| compound | symmetry | case | theory | remark | E_form [eV per atom] | experiment |
|---|---|---|---|---|---|---|
| ZrZn2Al | P4/mmm | - | MACE-MPA-0 (machine-learned potential) | - | -0.40 | - |
| Mn₃LiNaO₇ | Fmmm, orthorhombic | - | PBE+U | - | -1.96 | - |
| Cd₂SeTe | R-3m, rhombohedral | - | vdW-DF | - | -0.41 | - |
| Ti₃ZrO₈ | C222, orthorhombic | - | DFT-PBE | doubtful: it includes the strain energy of another functional's geometry | -3.10 | - |
| WMoS2Se2 | Pm | - | PET-MAD-S 1.6 (machine-learned potential) | doubtful: it includes the strain energy of another functional's geometry | -0.80 | - |
| Ba2ScTaO6 | P4/mmm | - | DFT-PBE | doubtful: it includes the strain energy of another functional's geometry | -3.11 | - |
| B2 AlIr | - | - | DFT (LDA) | - | -0.97 | formation enthalpy = -185.5 kJ/mol, or -0.9613 eV/atom (powder, direct synthesis calorimetry) |
| MgInCH | P4/mmm | - | SevenNet-l3i5 (machine-learned potential) | - | 0.53 | - |
| TlSbI₄ | Cmmm, orthorhombic | - | revPBE+D3(BJ) | - | -0.69 | - |
| Ta₂GeSi₃ | Amm2, orthorhombic | - | SevenNet-0 (machine-learned potential) | - | -0.27 | - |
| Ru₄SbP | P4mm, tetragonal | - | DFT-PBEsol | - | 0.01 | - |
| CoWTi₂Si₄ | Pm, monoclinic | - | MACE-MPA-0 (machine-learned potential) | - | -0.44 | - |
| Sn2PbSeTe2 | P3m1 | - | DFT-PBEsol | - | -0.37 | - |
| VCdAsO₆ | P-1, triclinic | - | DFT-PBEsol | - | -1.61 | - |
| ZrSe₂ | P4₂/nmc, tetragonal | - | PET-OMAD-S (machine-learned potential) | - | -1.09 | - |
| AlGa₃Sb₄ | R3m, rhombohedral | - | LAK | doubtful: it includes the strain energy of another functional's geometry | -0.26 | - |
| AlGaIn₂O₆ | R3, rhombohedral | - | DFT-r2SCAN | - | -2.22 | - |
| Zn₃STe₂ | P3m1, trigonal | - | PET-OMat-S (machine-learned potential) | - | -0.53 | - |
| CoOsO4 | C2/m | - | PBE+U | - | -1.42 | - |
| Pb₂Sn₂Se₃Te | P4/mmm, tetragonal | - | DFT (LDA) | - | -0.38 | - |
| V₃Bi₃N₈ | Pm, monoclinic | - | DFT-PBE | doubtful | -0.03 | - |
| Ag₃W₄ | Fmm2, orthorhombic | - | vdW-DF-cx | doubtful: it includes the strain energy of another functional's geometry | 0.40 | - |
| GeBiSbTe₄ | R3m, rhombohedral | - | rev-vdW-DF2 | - | -0.14 | - |
| InCu₂ScO₄ | C2/m, monoclinic | - | AM05 | doubtful: it includes the strain energy of another functional's geometry | -1.69 | - |
| SnCdO₂ | P4mm, tetragonal | - | PBEsol+D3(BJ) | - | -1.06 | - |
| Mo₃Zr₃C₄Si₂ | P-3m1, trigonal | - | DFT-PBE | - | -0.50 | - |
| Ag₅LaBa₂Te₆ | C2/m, monoclinic | - | DFT-PBEsol | - | -0.82 | - |
| MoSeTe | Imm2 | Imm2 order with 55% unlike pairs | rev-vdW-DF2 | - | -0.46 | - |
| PtIr | Cmmm, orthorhombic | - | DFT-r2SCAN | - | 0.21 | - |
| RuNi3GeSi3 | Pm | - | BLYP | - | -0.26 | - |
| BiF₃ | Pnma, orthorhombic | - | DFT-PBE | - | -2.44 | formation enthalpy = -899.6 kJ/mol (solution calorimetry) |
| ZrTeS₅ | Amm2, orthorhombic | - | MACE-MPA-0 (machine-learned potential) | - | -0.37 | - |